First-principles data

GFN1-xTB (tight binding) run on beta-Si3N4 [P63/m], -0.5% biaxial strain in the (0001) plane finished: electron effective mass m* = 1.27 m_e [measured: Si3N4 (amorphous): electron mass 0.5 m_e (film, approximate value)]
r2SCAN run on KIn₂CSb [P4mm, #99], -1.5% equibiaxial strain in (001) finished: perpendicular strain ε⊥ along the (001) normal = 2.596 %
PBE run on VTa2NbN4 [P3m1] finished: formation enthalpy = -0.79 eV/atom
GFN1-xTB (tight binding) run on SnGeSi4 [P3m1], -1.5% uniaxial strain along [1-100] finished: volume = 23.7 Å3/atom
LDA run on gray tin (Sn) finished: volume = 33.7 Å3/atom [measured: volume 34.19 Å³/atom (diffraction)]
PBEsol run on chalcopyrite ZnGeP₂, under uniaxial strain of +1.5% in the [001] direction, other dimensions fixed finished: average nearest-neighbor distance = 2.348 Å, shortest Ge–neighbor distance in the first coordination shell = 2.344 Å, maximum first-shell Ge–neighbour separation r_max = 2.344 Å
PET-MAD-S 1.6 (machine-learned potential) run on IrTe₂ [C2/m, #12], -1% equibiaxial strain in (001) finished: strain energy = 2.397 meV per atom, direction-averaged in-plane stress σip (positive for tension) = -1.607 GPa
r2SCAN run on Au finished: volume = 17.8 Å3/atom [measured: volume 16.96 Å³/atom (diffraction)]
PBEsol run on Co9Cu5 [P3m1], -2.4% biaxial strain in the (0001) plane finished: electronic DOS in a window of about ±0.4 eV centered on the Fermi energy = 0.879 states/eV per atom, spin polarisation near the Fermi level = -51.24 %, largest atomic spin magnetic moment = 1.622 μ_B, strain energy = 19.76 meV per atom, direction-averaged in-plane stress σip (positive for tension) = -12.84 GPa
PBEsol run on Sn₇Ge₂Si₇ [P3m1, #156], under an applied pressure of 2 GPa finished: volume = 25.4 Å3/atom
SevenNet-0 (machine-learned potential) run on ZrSi₃O₈ [C2, #5] finished: formation enthalpy = -2.89 eV/atom
PBEsol run on Cr₂VAs₂I₂ [C2/m, #12], -2% equibiaxial strain in (001) (remark: doubtful: the run may have ended in a false, metastable or unconverged electronic or spin state) finished: electronic DOS in a window of about ±0.2 eV centered on the Fermi energy = 0.653 states/eV per atom, spin polarisation near the Fermi level = 40.44 %, largest atomic spin magnetic moment = 2.646 μ_B